[HSE06 hybrid DFT] Ca2FeMoO6 [P4/mmm] (remark: doubtful): largest atomic spin magnetic moment = 4.176 μB [measured: Ca2FeMoO6 (P21/c): ordered moment 4 μB (for Fe, neutron diffraction)]
[DFT (PBEsol)] tetragonal Mo3Ru4Ti [No. 139] (remark: without LO-TO splitting): highest-frequency Γ mode without LO–TO splitting = 298 cm^-1
[OFR2] tetragonal Cd4SSe2Te [No. 123], under an applied pressure of 4.5 GPa: V/N = 21.8 Å3/atom
[SCAN+rVV10] cubic Ir7Ni [No. 225]: total magnetic moment per atom = 0.28 μ_B/atom
[DFT (PBEsol)] orthorhombic Mn2BiSb3 [No. 42]: total magnetic moment per atom = 0.95 μ_B/atom
[DFT-LDA] Sn2GeCuSe4 [Pm]: density of states N(E) averaged over approximately EF ± 0.2 eV = 0.466 states/eV per atom
[SevenNet-0+D3(BJ) (machine-learned potential)] orthorhombic Zn2CdTe3 [No. 36] (remark: without LO-TO splitting): highest-frequency Γ mode without LO–TO splitting = 172 cm^-1
[HSE06+D3] triclinic C6H5NO2 [No. 2]: lattice parameter a = 6.329 Å, mass per unit volume = 1.526 g/cm3, mean distance to the closest neighbouring atom = 1.137 Å, minimum distance from C to its nearest neighbors = 1.079 Å, maximum distance from C to its first-shell neighbors = 1.496 Å
[HSE06+D3] monoclinic C16H28N2O2Zn [No. 5]: calculated direct band gap = 3.960 eV
[r2SCAN meta-GGA] hexagonal ScV2B6 [No. 194]: density of states N(E) averaged over approximately EF ± 0.4 eV = 0.294 states/eV per atom, relative energy vs. the P6/mmm ordering with 50% heteroatomic pairs = -4.473 meV per atom
[DD-r2SCANH] C4H8N2S4 [C2/m]: calculated bandgap = 2.43 eV
[r2SCAN meta-GGA] rhombohedral Ti3Mo2C2N3 [No. 160], under an applied pressure of 16 GPa: ΔV/V = -4.686 %
[DFT (PBEsol)] tetragonal CdMnSi [No. 129], at the lattice parameters of MgMnSi: density of states N(E) averaged over approximately EF ± 0.2 eV = 0.507 states/eV per atom, spin polarization near EF = -7.59 %, shear modulus (VRH average) = 49.21 GPa, E_Hill = 130.3 GPa, elastic constant C11 = 189.4 GPa, elastic constant C12 = 121.9 GPa
[MACE-MPA-0 (machine-learned potential)] tetragonal Na2CdGeO4 [No. 82]: incompressibility = 63 GPa
[DFT (PBEsol)] tetragonal Ag4InSnSb2 [No. 115]: ΔHf = 0.09 eV per atom
[PET-MAD-S 1.6 (machine-learned potential)] rhombohedral GaBPAs [No. 160], -1.2% equibiaxial strain in (0001): V/N = 16.5 Å3/atom
[HSE06 hybrid DFT] monoclinic Mn3IrRhTe8 [No. 8], under an applied pressure of 4 GPa (remark: doubtful: it relaxed to a cell whose proportions differ from the given one's by over 8%): V/N = 24.2 Å3/atom
[N12-SX] SrAg2SnS4 [I222], -2.4% uniaxial strain along [010]: calculated bandgap = 1.12 eV
[HISS] trigonal VW4S6Se4 [No. 156]: calculated bandgap = 0.00 eV
[DFT (PBEsol)] trigonal Rb3BiAs6Se12 [No. 147]: V/N = 29.5 Å3/atom
[RPA@r2SCAN] cubic KNaMnH6 [No. 216] (remark: doubtful: it includes the strain energy of another functional's geometry): ΔHf = -0.10 eV per atom
[r2SCAN meta-GGA] rhombohedral Li5Ge [No. 155]: V/N = 16.0 Å3/atom
[r2SCAN meta-GGA] zirconium triselenide, isolated sheet, +1.2% in-plane biaxial strain: VBM depth below vacuum = 5.69 eV
[r2SCAN meta-GGA] tetragonal Mn3AuN [No. 115], under biaxial strain of +3% in the (110) plane, other dimensions fixed: density of states N(E) averaged over approximately EF ± 0.4 eV = 0.402 states/eV per atom, largest atomic spin magnetic moment = 3.917 μB, elastic strain energy = 20.64 meV per atom, half-trace of the in-plane stress tensor (compression negative) = 7.929 GPa
[DFT (PBEsol)] orthorhombic CrPt [No. 51] (remark: not the ground state; doubtful; without LO-TO splitting): highest-frequency Γ mode without LO–TO splitting = 268 cm^-1
[DFT (PBEsol)] CsCrSO6 [P312] (remark: doubtful: the gap is so narrow that the bands may be inverted): electron band mass = 2.14 m0
[DFT (PBEsol)] monoclinic Fe2Cu4SeS3 [No. 8], at the lattice parameters of Fe2Pd4SeS3: density of states N(E) averaged over approximately EF ± 0.2 eV = 0.558 states/eV per atom
[DFT (PBEsol)] B-tantalum(V) oxide [No. 15], -1.5% strain applied along the [100] axis (remark: doubtful): directional harmonic mean hole mass ⟨1/mh*⟩⁻¹ = 4.805 m0
[HSE06 hybrid DFT] triclinic Zn4HgSeTe4 [No. 1], under biaxial strain of +2.4% in the (001) plane, other dimensions fixed: calculated bandgap = 1.33 eV
[r2SCAN meta-GGA] tetragonal Pt4Se [No. 114] (remark: doubtful: it includes the strain energy of another functional's geometry): ΔHf = 0.15 eV per atom
[r2SCAN meta-GGA] orthorhombic GeAs2S2Te2 [No. 25]: mass per unit volume = 5.006 g/cm3, mean distance to the closest neighbouring atom = 2.434 Å, lattice parameter a = 5.545 Å, cell parameter along the b axis = 5.662 Å, lattice parameter c = 11.45 Å, mean first-shell distance ⟨R⟩ for the As site = 2.812 Å
[rVV10] hexagonal Fe3SnSe2 [No. 194]: lowest q = 0 optical phonon frequency ν_opt (minus sign if imaginary) = 20.84 cm^-1